Al₂ZnB₆ [#191] by HSE06 (remark: without LO-TO splitting) -> highest phonon wavenumber at q = 0 (without LO–TO splitting) 981 cm-1
hexagonal Mo<sub>2</sub>WSe<sub>2</sub>Te<sub>4</sub> [P-6m2] by r²SCAN+rVV10 (remark: without LO-TO splitting) -> highest phonon wavenumber at q = 0 (without LO–TO splitting) 297 cm-1
orthorhombic Al<sub>2</sub>InPAs<sub>2</sub> [Imm2], at 1 GPa by HSE06 -> calculated E<sub>gap</sub> 2.2 eV
CoFI [P21/m] by BEEF-vdW -> softest optical mode frequency at q = 0 (negative if unstable) 42.16 cm-1
orthorhombic MoNb<sub>3</sub>CN<sub>2</sub> [Immm] by r²SCAN -> formation energy per atom -0.9 eV atom⁻¹
ZrZnAl2 [P4/mmm] by MS-PBEl -> electronic density of states near the Fermi level (within about 0.2 eV) 0.251 states/eV per atom
cubic FeLaF<sub>6</sub> [Fm-3m], (110) biaxial strain, ε = -1.6% by r²SCAN -> softest optical mode frequency at q = 0 (negative if unstable) -60.82 cm-1
stannite copper cadmium tin selenide by BLYP -> cell volume per atom 28 Å³ per atom [experiment: volume 24.26 Å³/atom (diffraction)]